Calculated properties

| crystal | functional | result | observed |
|---|---|---|---|
| zinc blende CrSe | DFT (PBE) | density 4.440 g cm⁻³; average nearest-neighbour interatomic distance 2.515 Å; unit-cell parameter a 5.808 Å; min. NN distance for Cr 2.515 Å | CrSe (P63/mmc): density = 6.1 g/cm³ |
| scrutinyite-type O₂Sn | DFT (PBE) | density 6.742 g cm⁻³; average nearest-neighbour interatomic distance 2.066 Å; unit-cell parameter a 4.794 Å; lattice constant b 5.830 Å; lattice constant c 5.312 Å; ⟨dNN⟩ (Sn site, 6-fold coordination) 2.098 Å | a = 4.714, b = 5.727, c = 5.214 Å (powder, X-ray diffraction, on the paper's own axes); O2Sn (P42/mnm): density = 6.99 g/cm³ |